At the HSE06 hybrid DFT level, Ge₄STe₃ [#6] (+2% uniaxial strain along [001], other dimensions held) (remark: doubtful: the step to a band edge, which was taken from another method's bands, may not hold here) shows a calculated minimum direct band gap of 0.718 eV.

According to HSE06 hybrid DFT, Ga₂AlSb₃ [#156] has a calculated minimum direct band gap of 0.893 eV.

According to r2SCAN meta-GGA, WMoO₆ [#123] (at 8 GPa) has a calculated minimum direct band gap of 0.560 eV.

Experiment gives C (Fd-3m) a smallest direct gap of 7.0 eV (diamond, approximate, optical spectrum threshold). According to HSE06 hybrid DFT, C [Fd-3m] has a calculated minimum direct band gap of 6.972 eV.

At the DFT (PBEsol) level, LaScAlN3 [I4mm] (remark: doubtful: the gap is so narrow that the bands may be crossed or inverted) shows a calculated minimum direct band gap of 0.086 eV.

According to r²SCANh, Mg₃CdZn₄O₈ [#6] (-2% uniaxial strain along [001]) has a calculated minimum direct band gap of 2.237 eV.

According to DFT (PBE), In₂AlAs₃ [#9] (-2% biaxial strain in the (010) plane) has a calculated minimum direct band gap of 0.455 eV.

At the B3LYP level, NaLiCl2 [P4/mmm] (-4.5% biaxial strain in the (001) plane) shows a calculated minimum direct band gap of 7.436 eV.

According to TASK, NaLi₂CuO₂ [#107] (+3% biaxial strain in the (001) plane, other dimensions held) has a calculated minimum direct band gap of 3.647 eV.

According to GW (G0W0@PBE), InAlPSb [Pmm2] (+1.5% biaxial strain in the (010) plane, other dimensions held) has a calculated minimum direct band gap of 0.683 eV.

As measured, unstrained ZnSnO3 (R-3) has a band gap of 3.7 eV (powder, optical absorption). According to WC, ilmenite-type zinc metastannate (+1% biaxial strain in the (0001) plane) has a calculated minimum direct band gap of 1.406 eV.

At the PBE0 level, Ge₃Si₃N₈ [#6] (at 4 GPa) shows a calculated minimum direct band gap of 5.838 eV.

According to PBE+D3(BJ), Ga4TeSe2S [P3m1] (-3.6% biaxial strain in the (0001) plane) has a calculated minimum direct band gap of 0.496 eV.

At the DFT (PBEsol) level, YSc₂InN₄ [#166] (-1% biaxial strain in the (10-10) plane) shows a calculated minimum direct band gap of 1.452 eV.

According to HSE06@PBE, Hf₃ZrS₈ [#121] has a calculated minimum direct band gap of 2.209 eV.

According to SCAN, double perovskite Cs₂AgAsCl₆ has a calculated minimum direct band gap of 2.560 eV.

As measured, SrTiO3 (cubic perovskite, Pm-3m) has a smallest direct gap of 3.75 eV (Γ-Γ). At the PBE0 level, strontium titanate [#194] shows a calculated minimum direct band gap of 4.106 eV.

According to PW91, Sc₂O₂Te [#139] (+2% uniaxial strain along [001]) (remark: doubtful: the gap is so narrow that the bands may be crossed or inverted) has a calculated minimum direct band gap of 1.556 eV.

According to DFT (PBE), Sc₃Zn₂CdGa₃O₁₂ [#8] (-3% uniaxial strain along [010], other dimensions held) has a calculated minimum direct band gap of 2.279 eV.

At the GW (G0W0@PBE) level, WSO₆ [#99] shows a calculated minimum direct band gap of 2.605 eV.

At the HSE06@PBE level, BiSbAs₂O₁₀ [#2] (+2% biaxial strain in the (100) plane) shows a calculated minimum direct band gap of 2.165 eV.

According to rev-vdW-DF2, ScInAl₂N₄ [#6] has a calculated minimum direct band gap of 2.090 eV.

Experimentally, K3Sb (Fm-3m) has a band gap of 1.4 eV (cubic, p-type). According to GW (G0W0@PBE), cubic potassium antimonide has a calculated minimum direct band gap of 1.581 eV.

At the HSE06@PBE level, ZrPtS₄ [#10] (+1.5% biaxial strain in the (100) plane) shows a calculated minimum direct band gap of 1.808 eV.

In experiments on GaAlO3 (alloy, R-3c), the band gap is 6.45 eV (film, XPS energy-loss onset). At the HSE06@PBE level, GaAlO3 [Cm] (+2% biaxial strain in the (001) plane) shows a calculated minimum direct band gap of 4.841 eV.

At the DFT-LDA level, Zr₂TiGeO₈ [#8] (at 10 GPa) shows a calculated minimum direct band gap of 3.579 eV.

At the HSE06@PBE level, InGa5N6 [R3] (+1.6% biaxial strain in the (11-20) plane) shows a calculated minimum direct band gap of 2.073 eV.

At the DFT-LDA level, Bi3SbTe6 [R3m] (-1% biaxial strain in the (0001) plane) (remark: doubtful: the gap is so narrow that the bands may be crossed or inverted) shows a calculated minimum direct band gap of 0.135 eV.

At the r2SCAN meta-GGA level, In₂GaN₃ [#156] shows a calculated minimum direct band gap of 0.248 eV.

According to B3LYP, In₂AlAs₂Sb [#156] (at 2 GPa) (remark: doubtful: the run may have ended in a false, metastable or unconverged electronic or spin state) has a calculated minimum direct band gap of 0.274 eV.

At the DFT-LDA level, arsenic pentoxide [#43] (+2.4% biaxial strain in the (100) plane, other dimensions held) shows a calculated minimum direct band gap of 2.532 eV.

According to HSE03, Li4TiO4 [Cmcm] (-1% uniaxial strain along [001]) (remark: doubtful: the step to a band edge, which was taken from another method's bands, may not hold here) has a calculated minimum direct band gap of 6.062 eV.